First-principles data

With DFT-LDA, we obtain for ordered Ga0.5Al0.5P [P3m1, No. 156] an average volume per atom of 20.0 Å^3/atom.
With PET-OMat-S (machine-learned potential), we obtain for ordered Sn0.25Ge0.125Si0.625 [R3m, No. 160] (remark: without LO-TO splitting) a top zone-centre optical mode of 452 cm⁻¹.
With MACE-MPA-0 (machine-learned potential), we obtain for ordered CuSn0.5Ge0.5O3 [R3, No. 146] an average volume per atom of 11.0 Å^3/atom.
With DFT (PBEsol), we obtain for rock-salt NaCl [Fm-3m] (+3% uniaxial strain along [111], other dimensions held) an ε_s of 6.3. When unstrained NaCl (Fm-3m) is measured, the static permittivity is 5.9.
With DFT (PBE), we obtain for CrMoN3Ti [P3m1, No. 156] (with the lattice vectors of CrTiZrN3) an average nearest-neighbor distance ⟨d_NN⟩ of 2.133 angstrom and a Mo-site bond length averaged over the 6 nearest neighbours of 2.214 angstrom.
Calculations on ordered Ge0.5Si0.5O2 [P3, No. 143] (P3 configuration, 62% heteroatomic pairs) with DFT (PBE) yield an energy relative to the P321 ordering of 4.973 meV/atom.
Calculations on ordered Ta0.5Nb0.5C [Pmm2, No. 25] with DFT (PBE) yield a DOS within ~0.2 eV of E_F of 0.805 states/eV per atom and an average Fermi velocity of 3.485 10⁵ m/s.
Calculations on PbTe2Zn [P-4m2, No. 115] with DFT (PBEsol) yield a ΔE_f of -0.18 eV atom⁻¹.
Calculations on 2H-CuGaO2 [P6_3/mmc, No. 194] with DFT (PBEsol) yield an average volume per atom of 11.0 Å^3/atom. When CuGaO2 (R-3m) is measured, the volume is 11.32 Å³/atom (diffraction).
With r2SCAN meta-GGA, we obtain for a two-dimensional structure of CuO (with the lattice vectors of SnO) a work function Φ of 4.91 eV.
Calculations on sudburyite (PdSb) (with the lattice vectors of TiSb) with DFT (PBE) yield a DOS within ~0.2 eV of E_F of 0.474 states/eV per atom and an average Fermi velocity of 8.114 10⁵ m/s.
With DFT (PBE), we obtain for HfIn2O6Zn [P-6m2, No. 187] a ρ of 7.143 g/cm³, an average nearest-neighbor distance ⟨d_NN⟩ of 2.067 angstrom, an a-axis length of 3.520 angstrom, a c of 12.34 angstrom and a Zn-site bond length averaged over the 5 nearest neighbours of 2.081 angstrom.
With DFT (PBEsol), we obtain for ordered Ba0.5Sr0.5Ga2Te4 [C2, No. 5] a min. Ga–1NN distance of 2.642 angstrom and a maximum distance from Ga to its first-shell neighbors of 2.653 angstrom.
Calculations on CoCuNi [C2, No. 5] (biaxial ε_∥ = -4.5%, (010) plane) with MACE-MPA-0 (machine-learned potential) yield a strain energy of 52.36 meV/atom and a ⟨σ_∥⟩ (tension positive) of -16.87 GPa.
With HSE06@PBE, we obtain for Cd2GeO4Zn [Amm2, No. 38] (pressurized to 6 GPa) a computed direct gap E_g,dir of 3.617 eV.
With r2SCAN meta-GGA, we obtain for K6MnO7Ti [Pc, No. 7] a largest local spin magnetic moment μ_spin of 2.690 μB.